Calculated properties

formula; space group; case; method; remark; result; experiment
GeCSi4; P-1, No. 2; (110) face, 13.8 Å slab; DFT (PBEsol); -; "mean NN distance 2.006 angstrom; slab thickness between the outermost nuclei 13.28 angstrom; separation of the closest pair of atoms 1.880 angstrom"; -
SnPb2Se3; P2/m, No. 10; neutral vacant Se site (site 2 of 4), 24-atom supercell, referenced to the pure elements; DFT (PBEsol); doubtful; E_form 2.09 eV; -
Sn2GeZnO4; Pm; sheet, 2 layers; rVV10; doubtful; ionization potential (IP) 4.30 eV; -
gamma-copper monobromide; -; (110) face, 11.8 Å slab; DFT (PBEsol); doubtful: the cells may differ in a second way, such as a distortion that only some of them made, so their differences needn't come from the stated change; computed minimum direct energy gap 1.228 eV; bulk CuBr (γ, F-43m): band gap = 2.91 eV (298 K, direct)
Y2Sc3InN6; C2/m; -; DFT (PBEsol); -; formation energy -1.60 eV per atom; -
B2 nickel monoaluminide; Pm-3m, No. 221; -; r2SCAN meta-GGA; -; D(E) averaged from about 0.4 eV below to about 0.4 eV above EF 0.433 states/eV per atom; -
NbSSe; P-3m1, No. 164; sheet, 2 monolayers; PBE+D3(BJ); -; cleavage energy Ecl 0.55 J m-2; -
CuPt-ordered Ga2PAs; -; -; WC+SOC; -; computed band gap 0.58 eV; Ga2PAs (alloy, F-43m): band gap = 2.0 eV (300 K)
Al2Ru; Fm-3m; (110) surface, 6.1 Å film; DFT-LDA; -; D(E) averaged from about 0.2 eV below to about 0.2 eV above EF 0.447 states/eV per atom; -
lanthanum monoxide (LaO); Fm-3m, No. 225; (110) face, 9.0 Å slab; DFT (PBEsol); -; "mean NN distance 2.456 angstrom; slab thickness between the outermost nuclei 7.160 angstrom; separation of the closest pair of atoms 2.385 angstrom"; -
AlGaS3; C2/m, No. 12; (100) face, 7.6 Å slab; DFT (PBEsol); -; "mean NN distance 2.278 angstrom; slab thickness between the outermost nuclei 5.466 angstrom; separation of the closest pair of atoms 2.241 angstrom"; -
GeSc2Te4; I-4m2, No. 119; (100) face, 8.7 Å slab; DFT (PBE); -; ionization potential (IP) 4.63 eV; -